{"compound": "zirconia", "space_group": "C2/m", "method": "RS-DDH", "computed energy band gap [eV]": 6.80, "experiment": "ZrO2 (phase not stated): band gap = 5.8 eV (gate oxide)"}
{"compound": "Ga4BAs5", "space_group": "R3m", "method": "HSE06", "computed energy band gap [eV]": 0.63}
{"compound": "HfNbPtS6", "space_group": "P3m1", "system": "on the lattice of HfTiPtS6", "method": "HSE06", "computed energy band gap [eV]": 0.00}
{"compound": "Ag3PdAl3", "space_group": "I4mm", "method": "r2SCAN", "computed energy band gap [eV]": 0.00}
{"compound": "Hf2Si2TeSe", "space_group": "P4mm", "method": "LDA+SOC", "computed energy band gap [eV]": 0.00}
{"compound": "cubic vanadium carbide", "system": "+1.12% shear strain between [110] and [001]", "method": "HSE06", "computed energy band gap [eV]": 0.00, "experiment": "unstrained VC (NaCl type, Fm-3m): band gap = 0 eV (a metal, no gap)"}
{"compound": "Sn2Ge2STeSe2", "space_group": "Pm", "method": "HSE06", "computed energy band gap [eV]": 1.17}
{"compound": "wurtzite cadmium telluride", "method": "PBEsol0", "computed energy band gap [eV]": 1.90, "experiment": "CdTe (P63mc): band gap = 1.47 eV (film, UV-Vis absorption)"}
{"compound": "LaInF4", "space_group": "C2/c", "method": "HSE03+SOC", "computed energy band gap [eV]": 3.77}
{"compound": "MnTiNbAu", "space_group": "Cmm2", "method": "PBEsol+DMFT", "computed energy band gap [eV]": 0.00}
{"compound": "Zn4SeS2Te", "space_group": "I-4", "method": "r2SCAN", "computed energy band gap [eV]": 2.01}
{"compound": "MgSO4", "space_group": "Cmcm", "system": "at 2.5 GPa", "method": "HSE06", "computed energy band gap [eV]": 7.97}
{"compound": "Zr3MnO", "space_group": "Pm-3m", "system": "-3% uniaxial strain along [110]", "method": "HSE06", "computed energy band gap [eV]": 0.00}
{"compound": "PbCd3SSe3", "space_group": "Pmm2", "method": "LDA+U", "computed energy band gap [eV]": 0.77}
{"compound": "ordered Ga0.2Al0.8N", "space_group": "I-4", "system": "at 2.5 GPa", "method": "RS-DDH", "computed energy band gap [eV]": 5.03}
{"compound": "ZrAu4", "space_group": "I4/m", "method": "r2SCAN+rVV10", "computed energy band gap [eV]": 0.00}
{"compound": "cubic perovskite strontium metasilicate", "system": "-2.4% uniaxial strain along [110]", "method": "r2SCAN", "computed energy band gap [eV]": 3.82}
{"compound": "NbMoRuPt", "space_group": "Pmmm", "method": "HSE06", "computed energy band gap [eV]": 0.00}
{"compound": "Sr4HfGe3O12", "space_group": "P-1", "system": "on the lattice of Ca4HfGe3O12", "method": "DD-RSH-CAM", "computed energy band gap [eV]": 6.48}
{"compound": "VZrSnSe6", "space_group": "R3", "method": "r2SCAN", "computed energy band gap [eV]": 0.00}
{"compound": "T′-La2CuO4", "space_group": "I4/mmm", "system": "-0.75% biaxial strain in the (100) plane", "method": "HISS", "computed energy band gap [eV]": 0.00}
{"compound": "Zr2Ti2CN", "space_group": "Cmmm", "method": "r2SCAN", "computed energy band gap [eV]": 0.00}
{"compound": "Cs2AgI", "space_group": "P4/mmm", "method": "evGW0@r2SCAN", "computed energy band gap [eV]": 2.38}
{"compound": "chalcopyrite zinc germanium nitride", "system": "+1% biaxial strain in the (001) plane", "method": "PBE0", "computed energy band gap [eV]": 3.59, "experiment": "ZnGeN2 (Pna21): band gap = 3.4 eV (vapor-liquid-solid grown, photoluminescence)"}